Simulation summary

formula	symmetry	experiment	method	B0 [GPa]
cubic WTi3N4	I-43m, no. 217	-	r²SCAN	308
tetragonal Ni4GdBaSi4	P4/mmm, no. 123	-	r²SCAN	86
triclinic PdBa2H4	P1, no. 1	-	r2SCAN+rVV10	37
Y3Ni13Ru2	Cmmm	-	r²SCAN	157
trigonal ZnFe3Ti2	P-3m1, no. 164	-	r²SCAN	119
tetragonal AlMo2B2	P4/mbm, no. 127	-	r²SCAN	277
Fe2P-type Mn2P	-	-	r²SCAN	111
KRh5P3	P4/nmm	-	r²SCAN	51
triclinic Ta8IrCr7O32	P1, no. 1	-	r2SCAN+U	236
Sc2MoGaC2	P63/mmc	-	r²SCAN	143
triclinic Hf7AsO16	P1, no. 1	-	r²SCAN	186
hexagonal Re5WSc3	P63/mcm, no. 193	-	r²SCAN	231
Mg7Zn8AlOF31	Cmm2	-	r2SCAN+rVV10	116
monoclinic ordered Mg0.8Zn0.2O	C2/c, no. 15	-	r2SCAN+rVV10	175
orthorhombic GeSiSb2As2	Pbam, no. 55	-	r²SCAN	18
rhombohedral Ni9Ra2B6	R-3c, no. 167	-	r²SCAN	156
rhombohedral InZnSbTe	R3m, no. 160	-	r2SCAN+rVV10	47
orthorhombic RuB2	-	bulk modulus 281 GPa (X-ray diffraction under pressure)	r²SCAN	297
KNa3Ga4Te8	P422	-	r2SCAN+rVV10	26
trigonal Al2ZnCu3	P-3m1, no. 164	-	r²SCAN	138
cubic YNaCs2H6	Fm-3m, no. 225	-	r²SCAN	18
orthorhombic Rh2Te3O9	Pnma, no. 62	-	r²SCAN	53
orthorhombic Zr5Ge2Bi2	Cmce, no. 64	-	r²SCAN	105
Cr2VMo2O12	Pbcn	-	r²SCAN	44
orthorhombic Cs3SbO4	Pnma, no. 62	-	r²SCAN	28
rhombohedral SnNiO3	R-3, no. 148	-	r2SCAN+U+rVV10	188
zinc-blende InN	-	InN (wurtzite, P63mc): bulk modulus 144 GPa (X-ray diffraction)	r²SCAN	139
tetragonal Zn2Pd4CsAs2	P4/mmm, no. 123	-	r2SCAN+rVV10	61
GaSbO4	Pnc2	-	r2SCAN+rVV10	218
tetragonal Pt4Ir2OsNi2Co	P4mm, no. 99	-	r²SCAN	272
monoclinic VTaO5	P21/c, no. 14	-	r2SCAN+U+rVV10	134
Ru2Ge3	Pbcn	-	r²SCAN	185